compound, space group, case, theory, remark, cell volume per atom [Å³ per atom], lab value
Pb4SSeTe2, C2/m, -, DFT-PBEsol, -, 30, -
ZrAu₂Al, Fm-3m, -, TM, -, 18, -
CoCu, Pmma, at 20 GPa, EAM (force field), -, 10, -
InGa4P2As3, Imm2, -, PET-MAD-S 1.6 (machine-learned potential), -, 23, -
MgSbTe₂I, C2/m, -, DFT (LDA), -, 31, -
ordered Hg₀.₅Cd₀.₅S₀.₇₅Te₀.₂₅, Cm, -, DFT-r2SCAN, -, 28, -
alpha-KTe, -, at a pressure of 0.5 GPa, AM05, "doubtful: differences from other cells or methods may come from unequal k-meshes, smearings or other settings", 41, KTe (P-62m) at ambient pressure: volume 43.66 Å³/atom (diffraction)
Sc2CdGeO5, P3m1, -, rev-vdW-DF2, -, 13, -